Crystal & Symmetry & System & Method & Remark & Result & measured \\
\hline
Al$_{4}$NiRhRu$_{2}$ & R$\bar{3}$m, rhombohedral & -2% uniaxial strain along [0001] & PBEsol & - & calculated band gap 0.00 eV & - \\
BaSrHf2O6 & P4/mmm & +1.6% uniaxial strain along [100] & PBEsol & - & energy relative to the unstrained cell 3.334 meV/atom; uniaxial stress, positive in tension 4.843 GPa & - \\
half-Heusler FeSbTa & - & - & WC & - & calculated band gap 0.85 eV & band gap = 0.53 eV (room-temperature FTIR reflectance) \\
AlGaIn2Se6 & - & free-standing 2D crystal, strained +1.5% along both in-plane axes & PBEsol & - & electron affinity 4.41 eV & - \\
cubic silicon nitride & - & at 4.5 GPa & PBE & - & calculated band gap 3.45 eV & Si3N4 (γ, spinel, Fd-3m) at ambient pressure: band gap = 5.05 eV \\
GeSi5C6 & P3m1 & on the lattice of SnSi5C6 & PBE0@PBE & - & calculated band gap 3.28 eV & - \\
MoSi$_{8}$Ta$_{2}$W & C222, orthorhombic & - & PBE & - & formation energy -0.35 eV/atom & - \\
Pd & Fm-3m & - & revPBE+SOC & - & density of states within about 0.2 eV of the Fermi level 2.044 states/eV per atom; mean Fermi velocity 2.896 10⁵ m/s & - \\
Cu2GaBSe4 & No. 82 & - & PET-OMAD-S (machine-learned potential) & - & formation energy -0.29 eV/atom & - \\
Bi$_{2}$O$_{10}$Se$_{3}$ & C2/c, monoclinic & -2.4% biaxial strain in the (001) plane & PET-MAD-S 1.6 (machine-learned potential) & - & volume 14.4 Å³/atom & unstrained Bi2O10Se3 (C2/c): volume = 14.59 Å³/atom (173 K, diffraction) \\
cubic Laves phase CaIr$_{2}$ & - & - & PBEsol & - & volume 17.5 Å³/atom & - \\
O3-NaS$_{2}$V & R$\bar{3}$m, rhombohedral & - & PBEsol & - & volume 17.5 Å³/atom & NaS2V (R3m): volume = 16.98 Å³/atom (diffraction) \\
Cd$_{3}$O$_{8}$Sn$_{5}$ & Cm, monoclinic & - & LDA & doubtful: it includes the strain energy of another functional's geometry & formation energy -1.28 eV/atom & - \\
CGe$_{2}$O$_{2}$ & I$\bar{4}$m2, tetragonal & - & LDA+U & - & electron effective mass 0.25 m_e & - \\
Ni3Bi4 & C2/m & +3% biaxial strain in the (001) plane, other dimensions held & PBE & - & density of states within about 0.2 eV of the Fermi level 0.536 states/eV per atom; energy relative to the unstrained cell 18.50 meV/atom; mean in-plane stress, positive in tension 4.295 GPa & - \\
Ca$_{2}$H$_{3}$O$_{6}$P & P$\bar{6}$2m, hexagonal & - & r2SCAN & - & volume 10.4 Å³/atom & - \\